Sc4CoZnGa2 (R-3m); SevenNet-0 (machine-learned potential); c44: 17.32 GPa; Poisson's ratio (Hill): 0.393; polycrystalline P-wave velocity: 4.636 km/s; v_t (polycrystal): 1.950 km/s; elastic-constant Debye temperature T_D: 251.0 K
LaAg2Pb2 (I4/mmm); PET-OMat-S (machine-learned potential); ΔE_f: -0.22 eV per atom
Nb4Cr2IrRh (P4/mmm), (2+2) SL; r²SCAN; calculated energy gap: 0.00 eV
FeCoNiPt (Pm), (2+2) SL; PBEsol; net magnetic moment μ: 1.37 μB per atom; vs experiment: Fe0.25Co0.25Ni0.25Pt0.25 (alloy, Fm-3m): saturation moment per atom = 1.464 μB (magnetization isotherm at 50 K)
MnCoN2 (P-4m2), (2+2) SL; r²SCAN; density ρ: 6.249 g/cm³; ⟨d_NN⟩: 1.817 Å; a: 2.975 Å; length of lattice vector c: 8.521 Å; mean separation ⟨d⟩ between cobalt and its 4 closest neighbors: 1.838 Å; mean separation ⟨d⟩ between manganese and its 4 closest neighbors: 1.821 Å
Nb3Ta2Mo2 (R-3m); HSE06; mean atomic volume: 17.1 Å3/atom
Mo2RuPtSi2 (P21/c), (2+2) SL; PET-MAD-S 1.6 (machine-learned potential); mean atomic volume: 14.1 Å3/atom
ScCo3B2 (P6/mmm); mBEEF; average DOS within approximately ±0.4 eV of the Fermi level: 0.531 states/eV per atom
SnSeS (P-3m1), 2 + 2 superlattice; optB88-vdW; calculated energy gap: 0.73 eV; vs experiment: SnSeS (alloy, P-3m1): band gap = 1.59 eV (nanostructure, diffuse reflectance)
Mg3ZnSeSTe2 (Pmm2), (1+1) SL; r²SCAN+D4; direction-averaged hole mass m_h (harmonic mean): 0.594 m_e
ordered Ta0.5Nb0.5Pd (Pccm), (2+2) SL; HSE06; mean atomic volume: 16.4 Å3/atom
Cu2AgIn (Pmmn); PBEsol; average DOS within approximately ±0.4 eV of the Fermi level: 0.283 states/eV per atom